DFT results

formula & space group & system & method & remark & result & observed \\
\hline
ordered In$_{0.25}$Ga$_{0.25}$Al$_{0.5}$N & P$\bar{4}$2m, #111 & neutral Al antisite on the In site (AlIn), vs. pure elements, 32 atoms/cell & DFT (PBE) & - & energy of formation -3.22 eV & - \\
VNbO$_{4}$ & I$\bar{4}$m2, #119 & (100) face, film 5.8 angstroms in thickness & LDA+U & - & net magnetic moment μ 0.28 Bohr magnetons per atom & - \\
BaS3 & P-421m & - & DFT (PBEsol) & - & ρ 4.104 g/cc; average nearest-neighbor distance 2.352 Å; unit-cell parameter a 6.790 Å; cell parameter along the c axis 4.099 Å; mean S–neighbor distance (2 nearest neighbors) 2.444 Å & density = 3.94 g/cm³, a = 6.871, c = 4.168 Å (single crystal, X-ray diffraction) \\
Li4Mg2AuGa & R3m & (11-20) surface, 6.9 Å film & WC & doubtful & electronic density of states near the Fermi level (within about 0.2 eV) 0.483 states/eV per atom & - \\
ordered Hf$_{0.5}$Zr$_{0.5}$Al$_{3}$ & Cmcm, #63 & - & SevenNet-0 (machine-learned potential) & - & bulk modulus K 102 GPa & - \\
Bi3Se4 & R-3m & sheet, 1 layer & PBE+D3(BJ) & - & computed bandgap energy 0.00 eV & - \\
β-TaNO & - & neutral N vacancy (VN), vs. pure elements, 24 atoms/cell & DFT (PBEsol) & doubtful: it includes the strain energy of another functional's geometry & energy of formation 3.32 eV & - \\
ZnSiO$_{3}$ & C2/m, #12 & (001) face, film 11.0 angstroms in thickness & DFT (PBEsol) & - & surface energy σ 0.77 J/m^2 & - \\
Co$_{5}$Pd & R32, #155 & Fe incorporated on the Co sublattice (FeCo) (next to 9 Co and 3 Pd), 1 out of 20 & DFT (PBEsol) & - & electronic density of states near the Fermi level (within about 0.4 eV) 0.957 states/eV per atom; spin polarization around the Fermi energy -59.87 %; net magnetic moment of the simulation cell (spin only) 35.37 μ_B; largest local spin magnetic moment μ$_{spin}$ 2.562 μ_B & - \\
Cs$_{4}$Ba$_{5}$Na$_{3}$ & Amm2, #38 & - & DFT-LDA & - & formation energy from the elements 0.13 eV per atom & - \\
CaCuP & P6$_{3}$/mmc, #194 & neutral Cu antisite on the P site (CuP), vs. pure elements, 24 atoms/cell & PET-MAD-S 1.6 (machine-learned potential) & - & energy of formation 3.43 eV & - \\
NiMoP$_{2}$ & P6$_{3}$/mmc, #194 & - & PET-OMat-S (machine-learned potential) & - & atomic volume 13.5 Å^3/atom & - \\
AgCuAl$_{2}$ & R3m, #160 & (11$\bar{2}$0) face, film 5.8 angstroms in thickness & DFT (PBE) & - & surface energy σ 0.96 J/m^2 & - \\
ordered Ta$_{0.5}$Nb$_{0.5}$C & C2/m, #12 & (100) face, film 4.4 angstroms in thickness & DFT (PBEsol) & - & average nearest-neighbor distance 2.134 Å; film thickness (nucleus to nucleus) 2.326 Å; shortest nearest-neighbor distance 2.099 Å & - \\
B11 ZrAg & P4/nmm & (100) surface, 6.9 Å film & DFT-LDA & - & work function 3.83 eV & - \\
Rb4HCl3 & P4/mmm & (110) surface, 6.5 Å film & DFT (PBEsol) & - & E$_{vac}$ − E$_{VBM}$ 3.96 eV & - \\
ScAlO$_{3}$ & R32, #155 & - & DFT (PBE) & - & ρ 3.853 g/cc; average nearest-neighbor distance 1.975 Å; unit-cell parameter a 5.108 Å; cell parameter along the c axis 13.72 Å; mean Sc–neighbor distance (6 nearest neighbors) 2.121 Å & ScAlO3 (perovskite, Pnma): density = 4.28 g/cm³ \\
WC-type VN & - & (11$\bar{2}$0) face, film 6.8 angstroms in thickness & WC & doubtful: it includes the strain energy of another functional's geometry & surface energy σ 3.82 J/m^2 & - \\
BiSb3SeTe5 & Cm & sheet, 1 layer & PBE+D3(BJ) & - & cleaving energy 0.45 J/m^2 & - \\
InTe & P6$_{3}$/mmc, #194 & - & r²SCAN+D3(BJ) & - & formation energy from the elements -0.45 eV per atom & InTe (I4/mcm): formation enthalpy = -71.2 kJ/mol (298.15 K, direct synthesis in a calorimetric bomb) \\
LaAlGe & I4$_{1}$md, #109 & - & DFT (PBE) & - & unit-cell parameter a 4.370 Å; cell parameter along the c axis 14.86 Å & a = 4.339, c = 14.821 Å (tetragonal, ordered alpha-ThSi2 derivative, single crystal, 300 K, powder XRD) \\
CoNiCu & Imm2, #44 & (010) face, film 7.2 angstroms in thickness & r2SCAN meta-GGA & doubtful: it includes the strain energy of another functional's geometry & surface energy σ 2.09 J/m^2 & - \\
RhMnS$_{4}$ & P2$_{1}$/c, #14 & (010) face, film 8.2 angstroms in thickness & PET-OMat-S (machine-learned potential) & - & surface energy σ 0.80 J/m^2 & - \\
ordered Hf$_{0.5}$Zr$_{0.5}$S$_{1.5}$Te$_{0.5}$ & Cm, #8 & two-dimensional crystal, 1L & DFT-LDA & - & electronic density of states near the Fermi level (within about 0.2 eV) 0.133 states/eV per atom & - \\